Crystal, Symmetry, Case, expt., Theory, Remark, Result
orthorhombic perovskite potassium niobate, -, -2.4% biaxial strain in the (001) plane, -, WC, -, theoretical minimum direct energy gap 2.609 eV
LuAP (LuAlO3), R-3c, -, -, r2SCANh, -, theoretical minimum direct energy gap 6.906 eV
ordered In1.5Al0.5S3, Cm, +2.4% shear strain between [100] and [010], -, HSE06+D3(BJ), "doubtful: the cells may differ in a second way, such as a distortion that only some of them made, so their differences needn't come from the stated change", theoretical minimum direct energy gap 1.869 eV; strain energy per atom 0.004 meV per atom; shearing stress (τ) 0.575 GPa
HfZr2C3, P3m1, "+1.6% biaxial strain in the (0001) plane, other dimensions held", -, HSE, -, theoretical minimum direct energy gap 0.924 eV; strain energy per atom 9.111 meV per atom; average of the two in-plane principal stresses (tension taken as positive) 5.468 GPa
indium monotelluride (InTe), P-3m1, -, "InTe (I4/mcm): band gap 0.22 eV (polycrystal, optical absorption)", HSE06+D3, -, theoretical minimum direct energy gap 0.764 eV
Cu2HgZrSe2Te2, Fmm2, +1% biaxial strain in the (100) plane, -, r2SCAN+D3(BJ), -, theoretical minimum direct energy gap 0.544 eV
lead diselenide (PbSe2), Pa-3, -, -, HSE, -, theoretical minimum direct energy gap 1.204 eV
ordered Sc0.25In0.25Al0.5N, C2/m, -, -, MS2, -, theoretical minimum direct energy gap 2.371 eV
RbLi2CuSe2, I4mm, -, -, SCAN+rVV10, -, theoretical minimum direct energy gap 3.002 eV
potassium orthovanadate (K3VO4), Imm2, -, -, DFT-LDA, -, theoretical minimum direct energy gap 3.244 eV
Ag3NbS4, P-43m, -, -, DD-r2SCANH, -, theoretical minimum direct energy gap 3.582 eV
TlCdFBr2, P21/m, +0.5% biaxial strain in the (001) plane, -, r²SCAN, -, theoretical minimum direct energy gap 3.723 eV
BaCdOSe, P63mc, -0.75% biaxial strain in the (0001) plane, -, GGA-PBEsol, -, theoretical minimum direct energy gap 1.597 eV
ordered Sc0.25Ga0.25Al0.5N, Pmm2, -, -, DSH, -, theoretical minimum direct energy gap 4.398 eV
AgAuAl2O4, P-6m2, "+3% uniaxial strain along [0001], other dimensions held", -, r²SCAN, -, theoretical minimum direct energy gap 2.176 eV
ordered Mg0.5Cd0.5GeAs2, I-4, +2% uniaxial strain along [100], -, mTASK, -, theoretical minimum direct energy gap 1.294 eV
ZnInPS, R3m, on the lattice of ZnGaPS, -, TASK, -, theoretical minimum direct energy gap 2.299 eV
lutetium oxysulfide (Lu2O2S), P63/mmc, on the lattice of Sc2O2S, "unstrained Lu2O2S (P-3m1): band gap 4.48 eV (powder, diffuse reflectance)", HSE, -, theoretical minimum direct energy gap 4.322 eV
BeCu2SiS4, I-42m, +1% biaxial strain in the (100) plane, -, r2SCAN+D4, -, theoretical minimum direct energy gap 2.009 eV
GaSiP, R3m, -, -, EV93, -, theoretical minimum direct energy gap 1.711 eV
C6Br4O6Ru2, C2/m, -, -, optB88-vdW, -, theoretical minimum direct energy gap 2.210 eV
RbTlInNbTe4, I222, on the lattice of CsTlInNbTe4, -, GGA-PBEsol, -, theoretical minimum direct energy gap 1.120 eV
ordered Ga0.5Al0.5N, Pmn21, -3% biaxial strain in the (001) plane, -, GGA-PBEsol, -, theoretical minimum direct energy gap 2.953 eV
ordered Mg0.5Zn0.5O, P-6m2, +1% biaxial strain in the (10-10) plane, "Mg0.5Zn0.5O (alloy, P63mc): band gap 4.5 eV (film)", GGA-PBEsol, -, theoretical minimum direct energy gap 1.879 eV